Computed values

ordered HfSe<sub>1.5</sub>S<sub>0.5</sub> in Cm, monoclinic | HSE06@PBE | calculated band gap: 1.14 eV; vs experimental value: HfSe1.5S0.5 (alloy, P-3m1): band gap = 1.35 eV (300 K, optical absorption edge)
ordered Sn<sub>0.5</sub>Si<sub>0.5</sub>O<sub>2</sub> in Cmmm, orthorhombic, (010)-oriented surface, 6.4 Å thin film | PBE0@PBE | calculated band gap: 4.22 eV